First-principles data

hafnium tantalum silicide (HfTa3Si4) [Pmm2] was studied in r2SCAN, where its density of states within about 0.2 eV of the Fermi energy equals 0.404 states/eV per atom. Within PBEsol, FeCoPt2 intermetallic [P4/mmm] is found to have a density of states within about 0.2 eV of the Fermi energy of 0.937 states/eV per atom, an average band velocity magnitude at E_F of 3.576 10⁵ m/s, a spin polarisation near the Fermi level of -56.54 %, a max. atomic spin moment m_s of 2.899 Bohr magnetons and a ΔE relative to Cmmm of 3.47 meV per atom. KSrCO3F [P-6m2] was studied in HSE06, where its calculated minimum direct band gap equals 5.811 eV. Measurements on it find an optical gap of 6.36 eV (single crystal, UV transmission cut-off wavelength). Within GFN1-xTB (tight binding), GeSi5N8 [Pm] ((001) in-plane biaxial strain of -2.4%) is found to have an average volume per atom of 11 A^3/atom. TiVN2 [R-3m] was studied in r2SCAN, where its formation energy from the elements equals -1.6 eV per atom. tungsten molybdenum oxide (WMoO4) [P-6m2] was studied in PBE+D3(BJ), where its electron effective mass equals 0.65 m_e. Mg2PtPd intermetallic [Fm-3m] was studied in PET-OMat-S (machine-learned potential), where its formation energy from the elements equals -0.8 eV per atom. PtNiGeSi [Pmc2_1] ((001) in-plane biaxial strain of +0.5%) was studied in PBEsol, where its longest Si bond length in the first coordination shell equals 2.469 Å and its strain along the (001) plane normal equals -0.483 %. Within LDA, yttrium scandium aluminum nitride (Y2Sc2Al3N7) [R-3m] (shear strain of +1.8% between the [1-100] and [0001] directions) is found to have a calculated minimum direct band gap of 1.153 eV. Co5Cu intermetallic [P-62m] (uniaxial ε_[1-100] = +3.6%, ε_⊥ = 0) was studied in PBEsol, where its density of states within about 0.2 eV of the Fermi energy equals 0.771 states/eV per atom, its spin polarisation near the Fermi level equals -60.00 %, its max. atomic spin moment m_s equals 1.722 Bohr magnetons and its elastic strain energy equals 12.97 meV per atom. Ag2Co2AlGaO6 [Pmm2] ((001) in-plane biaxial strain of +2.4%) was studied in RPBE (remark: not the ground state), where its calculated energy gap equals 0.0 eV. calcium zirconium tantalum oxide (CaZrTa2O8) [C2] was studied in PBEsol, where its electron effective mass equals 1.14 m_e. Within PBEsol, anatase-type SnO2 ((100) in-plane biaxial strain of -3%) is found to have a c-axis lattice parameter of 9.957 Å, a ρ of 6.311 g cm⁻³, a mean nearest-neighbour (NN) spacing of 2.016 Å, a shortest center-to-vertex distance in the Sn coordination polyhedron of 2.004 Å, a longest Sn bond length in the first coordination shell of 2.082 Å and a strain along the (100) plane normal of 1.905 %. As measured, unstrained SnO2 (tetragonal, P42/mnm) has a density of 7 g/cm³. Within LDA, potassium lanthanum hafnium oxide (KLaHf2O6) [P4/mmm] (remark: doubtful) is found to have an orientationally averaged effective hole mass (harmonic average) of 1.545 m_e. L12 AgAu3 was studied in WC, where its average volume per atom equals 17 A^3/atom. LaGa6 [Pm-3m] was studied in r2SCAN, where its lowest Γ-point phonon frequency excluding acoustic modes (imaginary reported as negative) equals -64.11 1/cm. Within PBEsol, GeSi3 [Pmm2] (under 4 GPa pressure) is found to have an average volume per atom of 20 A^3/atom. Within PBE, BaWP2O8 [C2/m] (remark: doubtful) is found to have a density of states within about 0.4 eV of the Fermi energy of 0.508 states/eV per atom. Within r²SCAN+SOC, InBN2 [R3m] is found to have an average volume per atom of 11 A^3/atom. A sheet of GeBi2Te4 (+0.8% biaxial strain in its plane) was studied in PBEsol (remark: doubtful), where its EA equals 5.0 eV. lead hafnium titanium oxide (Pb2HfTiO6) [Pmm2] was studied in RPBE (remark: doubtful), where its orientationally averaged effective hole mass (harmonic average) equals 0.561 m_e. ZrAgZnC2 [I-4m2] (at 6 GPa) was studied in PBEsol, where its average volume per atom equals 17 A^3/atom. manganese selenide (MnSe2) [Pa-3] (ferromagnetic) was studied in PBE, where its lattice parameter a equals 5.894 Å, its ρ equals 6.905 g cm⁻³ and its mean nearest-neighbour (NN) spacing equals 2.441 Å. Within PET-OMat-S (machine-learned potential), TaNbW2C4 [P2/m] is found to have a formation energy from the elements of -0.2 eV per atom.